{"compound": "Ba₃BO₃As", "space_group": "P6₃/mmc, No. 194", "method": "r²SCAN+rVV10", "formation energy from the elements [eV per atom]": -2.58}
{"compound": "Pt₂Gd₅Sb", "space_group": "I4/mcm, No. 140", "method": "r2SCAN", "cell volume per atom [Å3/atom]": 26.6}
{"compound": "Zn3AsI3", "space_group": "Amm2", "method": "HSE06", "calculated minimum direct band gap [eV]": 2.33}
{"compound": "α-ZnP2O6", "space_group": "C2/c", "method": "r²SCAN+U, scaled to measurement", "photoluminescence (PL) emission energy of divalent manganese from r2SCAN with a Hubbard U correction [eV]": 1.96}
{"compound": "Nb₂Ba₅O₁₀", "space_group": "C2, No. 5", "method": "BEEF-vdW", "theoretical density [g/cm^3]": 5.80}
{"compound": "ScGeTe", "space_group": "I4/mmm", "method": "PET-OMat, on slabs that it relaxed and DFT didn't", "weighted surface energy of the Wulff shape (slabs relaxed by MLIP only) [J m-2]": 0.32, "Wulff area fraction of the predominant crystal form, from slabs optimized solely with a machine-learned interatomic potential [%]": 49, "equilibrium crystal shape (ECS) flatness with MLFF-only slab relaxation": 2.6, "equilibrium crystal shape (ECS) elongation from MLIP-only slab relaxations": 1, "sphericity of the equilibrium crystal shape (MLIP-only slab relaxation)": 0.80}
{"compound": "TlAg2AuTe2", "space_group": "C2/m", "method": "r²SCAN+rVV10", "magnetic moment [μ_B/atom]": 0.00}
{"compound": "SnO₂", "space_group": "Pnma, No. 62", "measured": "SnO2 (P42/mnm): volume = 11.91 Å³/atom (diffraction)", "method": "r2SCAN", "cell volume per atom [Å3/atom]": 13.2}
{"compound": "ThNiN₂", "space_group": "P4/mmm, No. 123", "method": "PBEsol, harmonic", "PBEsol frequency of the lowest zone-center optical mode (imaginary given as negative) [cm^-1]": -71, "ω_max(Γ) (PBEsol, no NAC) [cm^-1]": 592, "lowest phonon frequency at cell-doubling q-points (PBEsol, negative if imaginary) [cm^-1]": -148, "GGA-PBEsol frequency of the leading phonon instability (negative, 0 if absent) [cm^-1]": -148, "highest phonon frequency calculated with PBEsol [cm^-1]": 707}
{"compound": "GaSb, doped with 10^19.65 cm⁻³ Zn and 10^17.55 cm⁻³ Te, grown at 525 °C with anion share 1 and 10^−1 bar of hydrogen, annealed at 400 °C", "method": "VASP (PBEsol with hybrid band edges)", "remark": "in holes, at the solubility limit", "log₁₀ of the upper limit on doping in cm⁻³": 20.34}
{"compound": "CuSr₂O₂I", "space_group": "Pmmn, No. 59", "method": "r²SCAN+rVV10", "formation energy from the elements [eV per atom]": -2.12}
{"compound": "(2/3 ML Cl + 1/3 ML As)/Ge(111) under an applied strain of +0.7%", "method": "VASP (PBE)", "ΔE of the grafting reaction [eV per site]": -0.351}
{"compound": "AlGeSe", "space_group": "R3̄m, No. 166", "method": "HSE06", "calculated bandgap energy [eV]": 1.32}
{"compound": "BaPd2Si", "space_group": "Cmcm", "method": "r2SCAN", "cell volume per atom [Å3/atom]": 21.8}
{"compound": "Zn₄SiTe₆", "space_group": "C222, No. 21", "method": "r²SCAN+rVV10", "magnetic moment [μ_B/atom]": 0.00}
{"compound": "Co₃Ni₆S₈", "space_group": "R3̄m, No. 166", "method": "PBE", "theoretical density [g/cm^3]": 5.29, "ΔE vs. competing phases [meV/atom]": 10, "cohesive energy E_c [eV per atom]": 4.42, "Fermi-level density of states [per eV per atom]": 0.74}